Computed values

Compound & Space group & System & Method & Remark & Result & measured \\
\hline
Ge2 Pd2 Se1 Te1 & P2$_1$, No. 4 & - & TASK & - & density of states within about 0.4 eV of the Fermi level 0.225 states/eV per atom & - \\
La5Ga3 & P63/mcm & - & DFT-r2SCAN & - & density of states within about 0.4 eV of the Fermi level 1.022 states/eV per atom & - \\
Ge5 In2 Sn3 Sr4 Zn6 & Fmm2, No. 42 & (001) in-plane biaxial strain of -0.75% & DFT-r2SCAN & doubtful & density of states within about 0.4 eV of the Fermi level 0.168 states/eV per atom & - \\
As1 Cu3 Te4 & Pmn2$_1$, No. 31 & (001) in-plane biaxial strain of -0.75% & PBEsol+D3 & - & density of states within about 0.4 eV of the Fermi level 0.476 states/eV per atom & - \\
HfTa$_3$C$_2$ (hafnium tantalum carbide) & C2/m, No. 12 & - & SCAN & - & density of states within about 0.4 eV of the Fermi level 0.466 states/eV per atom & - \\
intermetallic Ca$_2$Co$_2$Cu & Immm, No. 71 & spin spiral with a rotation angle of 120° & AM05 & - & density of states within about 0.4 eV of the Fermi level 1.027 states/eV per atom; largest spin moment on one atom 1.069 μB; energy relative to the parallel start -7.196 meV per Co atom & - \\
intermetallic Pd$_5$AuSn$_3$ & P6$_3$/mcm, No. 193 & under 7.5 GPa & DFT-PBEsol & - & density of states within about 0.4 eV of the Fermi level 0.317 states/eV per atom & - \\
intermetallic Mn$_2$Ga$_5$ & P4/mbm, No. 127 & - & DFT (LDA) & - & density of states within about 0.4 eV of the Fermi level 0.508 states/eV per atom; spin polarisation near the Fermi level -19.97 %; largest spin moment on one atom 1.957 μB & ordered moment = 1.777 μB (for Mn, neutron diffraction) \\